First-principles data

PET-MAD-S 1.6 (machine-learned potential) run on zinc-blende ZnSe [F-43m], +2.4% biaxial strain in the (001) plane finished: E_strain = 6.505 meV per atom, average in-plane stress (tensile positive) = 1.838 GPa
PBEsol run on TiWTaAl [F4̄3m] finished: lowest zone-centre optic mode frequency (negative when imaginary) = 136.3 cm⁻¹
rSCAN run on Ga₂AlP₂N [Cm] finished: direction-averaged hole mass m_h (harmonic mean) = 0.483 mₑ
PET-OMAD-S (machine-learned potential) run on antifluorite Na₂Se, uniaxially strained by +3% along [001], zero transverse strain finished: E_strain = 2.988 meV per atom, uniaxial stress (tension positive) = 1.235 GPa
LDA run on TiCoBi [F4̄3m] finished: volume per atom = 17.0 Å³/atom
BLYP run on MgPbSnSe₃ [P3m1] finished: volume per atom = 28.4 Å³/atom
PBEsol run on 2H-ZnS, [0001] axis strained uniaxially by +0.8% finished: lattice parameter a = 3.771 Å, c-axis length = 6.252 Å, calculated density = 4.203 g/cm^3, mean nearest-neighbour distance = 2.319 Å, min. Zn–1NN distance = 2.319 Å, longest Zn bond length in the first coordination shell = 2.328 Å; vs expt.: unstrained ZnS (wurtzite 2H, P63mc): density 4.09 g/cm³ (X-ray density); unstrained ZnS (wurtzite, P63mc): a = 3.81, c = 6.23 Å
PET-OMat-S (machine-learned potential) run on rhombohedral NaN₃ finished: bulk modulus B_0 = 24 GPa; vs expt.: NaN3 (C2/m): bulk modulus 17.56 GPa (equation of state)